Calculated properties

1. Ba5Ta4O15 in P-3m1: HSE06 theoretical minimum direct band gap 4.58 eV
2. vacancy-ordered double perovskite cesium hexachlorostannate in No. 225: HSE06 theoretical minimum direct band gap 4.03 eV [experiment: band gap = 3.9 eV (vacancy-ordered double perovskite)]
3. dysprosium orthoferrite in No. 62: HSE06 (remark: 4f levels left out) theoretical minimum direct band gap 3.62 eV [experiment: DyFeO3 (Pnma): band gap = 2.1 eV (nanostructure)]
4. Pa2Ti2Sn4O13 in No. 1: HSE06 theoretical minimum direct band gap 2.45 eV
5. YbBeCl4 in No. 52: HSE06 theoretical minimum direct band gap 4.20 eV, density ρ 3.98 g/cm³, ΔE vs. competing phases 22 meV per atom
6. Sr3InRuO6 in No. 167: HSE06 theoretical minimum direct band gap 1.82 eV
7. Sr3SnOS4 in No. 8: r²SCAN theoretical minimum direct band gap 0.70 eV
8. MgB2C6 in No. 14: HSE06 theoretical minimum direct band gap 0.95 eV
9. CaLaMgNbO6 in No. 4: r2SCAN+U theoretical minimum direct band gap 4.25 eV
10. Ca4AuSb3 in No. 12: r²SCAN theoretical minimum direct band gap 0.85 eV
11. ZrNiGe half-Heusler: HSE06 theoretical minimum direct band gap 1.42 eV
12. MgSO3·5H2O in No. 1: HSE06 theoretical minimum direct band gap 6.49 eV